Formula & Space group & System & Method & Remark & Calculated band gap [eV] & experiment \\
\hline
W$_{2}$TiO$_{6}$ & No. 187 & - & DFT-LDA & - & 0.00 & - \\
TaW$_{3}$S$_{4}$Se$_{4}$ & No. 44 & biaxial ε$_{∥}$ = -2.4%, (010) plane & r2SCAN+D3(BJ)+SOC & - & 0.00 & - \\
TiMoCu$_{4}$Ag$_{2}$ & No. 115 & - & r2SCAN+rVV10 & - & 0.00 & - \\
MnNi$_{2}$Co & No. 139 & - & PBEsol+DMFT & - & 0.00 & - \\
Ni$_{2}$CuIn & No. 225 & - & HSE06 hybrid DFT & - & 0.00 & - \\
GeI$_{3}$ & No. 148 & - & DD-RSH-CAM & - & 3.79 & - \\
Si2N2O & Cmc21 & +1.2% shear strain between [100] and [001] & HSE06 hybrid DFT & - & 6.62 & - \\
ZrSe2 & R-3m & on the lattice of SnSe2 & HSE06+D3(BJ) & - & 1.06 & unstrained ZrSe2 (P-3m1): band gap 1.18 eV \\
Cs$_{3}$H$_{2}$F & No. 71 & - & PBE0 & - & 4.54 & - \\
HfTiW$_{2}$Si$_{2}$ & No. 38 & - & HSE06 hybrid DFT & - & 0.00 & - \\
NiPbH6 & R-3m & +1.2% biaxial strain in the (10-10) plane & TPSSh & - & 3.04 & - \\
Mg$_{2}$CdI$_{6}$ & No. 12 & at 8 gigapascals & HSE06+D3 & - & 2.92 & - \\
Co$_{2}$WSi$_{3}$ & No. 115 & biaxial ε$_{∥}$ = -0.8%, (001) plane & DFT (PBEsol) & - & 0.00 & - \\
Fe$_{2}$Ga$_{2}$O$_{5}$ & No. 164 & - & PBEsol+DMFT & - & 0.00 & - \\
Fe$_{3}$Co$_{4}$Ni$_{5}$ & No. 25 & biaxial ε$_{∥}$ = +1%, (001) plane & DFT (PBEsol) & - & 0.00 & - \\
BaPb$_{2}$O$_{3}$ & No. 15 & at 2 gigapascals & evGW0@PBEsol & - & 2.54 & - \\
TlTi2N & R3m & - & r2SCAN meta-GGA & - & 0.00 & - \\
InAl$_{5}$P$_{6}$ & No. 21 & biaxial ε$_{∥}$ = -0.75%, (001) plane & HSE06@PBE & - & 2.25 & - \\
La4PSbAs2 & Cmmm & -2.25% biaxial strain in the (001) plane, other dimensions held & HSE06 hybrid DFT & - & 0.00 & - \\
AgRa2ReO6 & Fm-3m & - & HSE06 hybrid DFT & - & 2.36 & - \\
Mg$_{3}$CrO$_{6}$ & No. 146 & - & PBEsol+DMFT & - & 1.11 & - \\
Pb$_{2}$ZrTaO$_{6}$ & No. 225 & - & AM05 & - & 0.00 & - \\
Zr$_{2}$Pt$_{2}$Se$_{7}$Te & No. 156 & shear strain of +1.2% between the [1$\bar{1}$00] and [11$\bar{2}$0] directions & GFN1-xTB (tight binding) & doubtful: so small a gap may close between the k-points & 0.05 & - \\
Sr$_{2}$PtI & No. 11 & - & MS1 & - & 0.00 & - \\